[r²SCAN] Ba2LaSbO6 (Pn-3): gap slope with pressure = 79.0 meV/GPa, calculated gap slope with log volume = -10.2 eV, calculated least direct gap slope with log volume = -10.2 eV, hydrostatic bulk modulus = 129 GPa
[r²SCAN] RbYbO2 (R-3m): gap slope with pressure = 3.0 meV/GPa, calculated gap slope with log volume = -0.27 eV, calculated least direct gap slope with log volume = -0.97 eV, log moment slope with log volume = 0.02, hydrostatic bulk modulus = 90.4 GPa
[r²SCAN] barium gallium oxide (BaGa12O19) (P6_3mc, no. 186): gap slope with pressure = 40.7 meV/GPa, calculated gap slope with log volume = -7.43 eV, calculated least direct gap slope with log volume = -7.64 eV, hydrostatic bulk modulus = 183 GPa
[r²SCAN] inverse spinel Zn2SnO4 (Imma, no. 74): gap slope with pressure = 23.1 meV/GPa, calculated gap slope with log volume = -3.75 eV, calculated least direct gap slope with log volume = -3.75 eV, hydrostatic bulk modulus = 162 GPa; vs experiment: Zn2SnO4 (inverse cubic spinel, Fd-3m): bulk modulus 150 GPa (300 K, high-pressure synchrotron powder XRD)